Computed values

We ran DFT (r2SCAN) on TiVN$_{2}$ [Pmmn] and found that its volume is 9.3 Å³/atom. We ran DFT (r2SCAN) on Y$_{3}$ScSi$_{3}$ [P6$_{3}$/mcm] and found that its volume is 26.4 Å³/atom. When FeSnSe$_{2}$O$_{6}$ [P1] is calculated with r2SCAN+U+rVV10, the volume is 14.0 Å³/atom. When HfMnSi [Pnma] is calculated with DFT (r2SCAN), the volume is 15.6 Å³/atom. When VMoF$_{8}$ [C2/m] is calculated with HSE06+D3, the volume is 12.6 Å³/atom. We ran DFT (r2SCAN) on PtSc$_{2}$ZrO$_{6}$ [C2/m] and found that its volume is 12.1 Å³/atom. When ScW$_{2}$N$_{5}$ [P$\bar{3}$] is calculated with DFT (r2SCAN), the volume is 14.9 Å³/atom. When NaCaBiO$_{4}$ [Pnma] is calculated with hybrid DFT (HSE06), the volume is 13.5 Å³/atom. When Sr$_{2}$ZnI$_{6}$ [P$\bar{1}$] is calculated with DFT (r2SCAN), the volume is 45.3 Å³/atom. When SrYO$_{2}$ [P2$_{1}$/m] is calculated with DFT (r2SCAN), the volume is 18.4 Å³/atom. We ran r2SCAN+rVV10 on Sc$_{4}$Se$_{5}$ [P$\bar{1}$] and found that its volume is 21.9 Å³/atom. When NbSn2 (Fddd) is measured, the volume is 22.12 Å³/atom (diffraction). When NbSn2 [C2/m] (no spin) is calculated with DFT (r2SCAN), the volume is 22.8 Å³/atom. When LaAg$_{3}$SnO$_{5}$ [P1] is calculated with r2SCAN+rVV10, the volume is 15.0 Å³/atom. We ran r2SCAN+rVV10 on ordered Bi$_{2}$Te$_{0.5}$S$_{2.5}$ [P2$_{1}$/m] and found that its volume is 26.9 Å³/atom. We ran DFT (r2SCAN) on TlRuO$_{4}$ [I4$_{1}$/a] and found that its volume is 17.1 Å³/atom. We ran DFT (r2SCAN) on GaB [P1] and found that its volume is 13.6 Å³/atom. When murdochite-type PbCu$_{6}$O$_{8}$ is calculated with DFT (r2SCAN), the volume is 13.1 Å³/atom. We ran r2SCAN+rVV10 on CoGa$_{2}$VTe$_{6}$ [P3m1] and found that its volume is 26.5 Å³/atom. We ran r2SCAN+rVV10 on PtIn2Se5 [R-3m] and found that its volume is 25.6 Å³/atom. When VNiB [Cmcm] is calculated with DFT (r2SCAN), the volume is 9.5 Å³/atom. When CoBi$_{3}$ [P2/c] is calculated with r2SCAN+rVV10, the volume is 27.5 Å³/atom. We ran DFT (PBEsol) on Co$_{2}$Pd$_{14}$S$_{7}$ [Fmm2] and found that its volume is 14.8 Å³/atom. When LiZn2ScS4 [P-3m1] is calculated with r2SCANh, the volume is 19.0 Å³/atom. We ran hybrid DFT (HSE06) on NaY(CO$_{3}$)$_{2}$ [Pmc2$_{1}$] and found that its volume is 11.5 Å³/atom. We ran r2SCAN+rVV10 on MgPd$_{5}$P$_{4}$ [P2$_{1}$/c] and found that its volume is 15.7 Å³/atom. We ran r2SCAN+U on Ni$_{2}$FeSbO$_{6}$ [Pna2$_{1}$] and found that its volume is 11.0 Å³/atom. We ran r2SCAN+U on Sm$_{2}$CuO$_{4}$ [Cmce] and found that its volume is 13.2 Å³/atom. When NiTeO$_{3}$ [P6$_{3}$] is calculated with r2SCAN+U, the volume is 14.2 Å³/atom. We ran r2SCAN+rVV10 on GaAl$_{2}$MoTe$_{6}$ [P1] and found that its volume is 29.7 Å³/atom. We ran r2SCAN+rVV10 on NbSeF$_{2}$ [Immm] and found that its volume is 18.6 Å³/atom. We ran r2SCAN+rVV10 on TaCo$_{2}$As$_{3}$ [Pmn2$_{1}$] and found that its volume is 14.5 Å³/atom. We ran r2SCAN+rVV10 on La3As4 [P21/m] and found that its volume is 27.8 Å³/atom.